Simulation summary

calcite-type InBO₃ (R3̄c, rhombohedral), under biaxial strain of -1.5% in the (0001) plane / DFT (PBEsol) / lowest Γ-point phonon frequency excluding acoustic modes (imaginary reported as negative): 140.6 1/cm / average high-frequency dielectric constant: 3.650 / zero-frequency electronic refractive index (directional average): 1.911 / extraordinary minus ordinary refractive index: -0.111 [measured: unstrained InBO3 (R-3c): refractive index 1.7717 (at 643.8 nm, along c, minimum-deviation prism)]
KYF₄ (R3̄m, rhombohedral) / DFT (PBEsol) / lowest Γ-point phonon frequency excluding acoustic modes (imaginary reported as negative): 90.06 1/cm / average high-frequency dielectric constant: 2.237 / zero-frequency electronic refractive index (directional average): 1.496 / extraordinary minus ordinary refractive index: 0.007
CaAgPO4 (Cmcm) / MACE-MPA-0+D3(BJ) (machine-learned potential) / lowest Γ-point phonon frequency excluding acoustic modes (imaginary reported as negative): 43.97 1/cm
ordered PbS₀.₅Se₀.₅, 2D sheet, uniaxially strained in-plane by +2%, normal to a shortest lattice vector / PET-OMat-S (machine-learned potential) / lowest Γ-point phonon frequency excluding acoustic modes (imaginary reported as negative): 37.79 1/cm
Al₂Cu (I4/mmm, tetragonal), at 9 gigapascals / SevenNet-l3i5 (machine-learned potential) / lowest Γ-point phonon frequency excluding acoustic modes (imaginary reported as negative): 183.4 1/cm
MnRuPt₄Al₂ (R3̄m, rhombohedral) / PET-OMat-S (machine-learned potential) / lowest Γ-point phonon frequency excluding acoustic modes (imaginary reported as negative): 47.25 1/cm
Hf2TaNi2Si3 (Cm) / SevenNet-0 (machine-learned potential) / lowest Γ-point phonon frequency excluding acoustic modes (imaginary reported as negative): 51.44 1/cm
zinc-blende GaP (F4̄3m, cubic), under biaxial strain of -3% in the (001) plane / DFT (PBE) / lowest Γ-point phonon frequency excluding acoustic modes (imaginary reported as negative): 357.5 1/cm / average high-frequency dielectric constant: 10.44 / zero-frequency electronic refractive index (directional average): 3.231 [measured: unstrained GaP (cubic, F-43m): electronic permittivity 9.11; unstrained GaP (sphalerite, F-43m): refractive index 3.37]
In₃AsSb₂ (Imm2, orthorhombic), -0.75% axial strain in the [100] direction / DFT (PBE) / lowest Γ-point phonon frequency excluding acoustic modes (imaginary reported as negative): 39.70 1/cm
FeSi-type RuSi (P213) / r2SCAN meta-GGA / lowest Γ-point phonon frequency excluding acoustic modes (imaginary reported as negative): 165.5 1/cm
GaAl4P5 (Imm2) / DFT (PBEsol) / lowest Γ-point phonon frequency excluding acoustic modes (imaginary reported as negative): 88.38 1/cm / average high-frequency dielectric constant: 8.755 / zero-frequency electronic refractive index (directional average): 2.959
Cd2SeTe (P3m1), +3% biaxial strain in the (0001) plane / bond-order (force field) / lowest Γ-point phonon frequency excluding acoustic modes (imaginary reported as negative): 56.95 1/cm
ordered Sn₀.₂₅Si₀.₂₅Ge₀.₅ (I4̄2d, tetragonal), under biaxial strain of -1% in the (001) plane / PET-MAD-S 1.6 (machine-learned potential) / lowest Γ-point phonon frequency excluding acoustic modes (imaginary reported as negative): 71.31 1/cm
ordered Mg₀.₅Zn₀.₅O (Pmc2₁, orthorhombic), +2% axial strain in the [100] direction / rigid-ion Morse (force field) / lowest Γ-point phonon frequency excluding acoustic modes (imaginary reported as negative): 101.7 1/cm
rock-salt HfC (Fm3̄m, cubic), +1% axial strain in the [001] direction / SevenNet-l3i5 (machine-learned potential) / lowest Γ-point phonon frequency excluding acoustic modes (imaginary reported as negative): 280.7 1/cm
ordered In₀.₇₅Ga₀.₂₅P (P4̄3m, cubic), at the lattice parameters of In₃GaAs₄ / SevenNet-0 (machine-learned potential) / lowest Γ-point phonon frequency excluding acoustic modes (imaginary reported as negative): 81.39 1/cm
Li₂PdO₂ (Immm, orthorhombic), -2.25% axial strain in the [010] direction / DFT (PBEsol) / lowest Γ-point phonon frequency excluding acoustic modes (imaginary reported as negative): 207.9 1/cm / average high-frequency dielectric constant: 5.520
ordered Ge₀.₅Sn₀.₅Se₂, 2D sheet, under an in-plane biaxial strain of +2.4% / DFT-LDA / lowest Γ-point phonon frequency excluding acoustic modes (imaginary reported as negative): 63.51 1/cm
MoTe2, sheet, +0.5% biaxial strain in its plane / DFT (PBEsol) / lowest Γ-point phonon frequency excluding acoustic modes (imaginary reported as negative): 117.8 1/cm
CoCuAl2 (P3m1) / EAM (force field) (remark: doubtful: it relaxed to a cell whose proportions differ from the given one's by over 8%) / lowest Γ-point phonon frequency excluding acoustic modes (imaginary reported as negative): 28.43 1/cm
AgIn (P4/mmm, tetragonal), under biaxial strain of -0.5% in the (100) plane / PET-OMat-S (machine-learned potential) / lowest Γ-point phonon frequency excluding acoustic modes (imaginary reported as negative): 74.27 1/cm
HfSiO₄ (I4̄m2, tetragonal), under biaxial strain of -0.75% in the (001) plane / DFT-LDA / lowest Γ-point phonon frequency excluding acoustic modes (imaginary reported as negative): 188.6 1/cm / average high-frequency dielectric constant: 3.894 / zero-frequency electronic refractive index (directional average): 1.973 / extraordinary minus ordinary refractive index: 0.043 [measured: unstrained HfSiO4 (phase not stated): electronic permittivity 3.8]
cubic SrTiO3 (Pm-3m) / DFT (PBE) / lowest Γ-point phonon frequency excluding acoustic modes (imaginary reported as negative): -131.2 1/cm / average high-frequency dielectric constant: 6.336 / zero-frequency electronic refractive index (directional average): 2.517 / extraordinary minus ordinary refractive index: 0.000 [measured: electronic permittivity 6.2 (square of refractive index), refractive index 2.41 (visible light); SrTiO3 (phase not stated): size of the birefringence 0.0024 (single crystal, fully 18O-substituted, approximate low-temperature maximum, under 1.40 kV/cm along [110], rotating analyzer)]
InAlO₃ (Cm, monoclinic) / SevenNet-l3i5+D3(BJ) (machine-learned potential) / lowest Γ-point phonon frequency excluding acoustic modes (imaginary reported as negative): 91.34 1/cm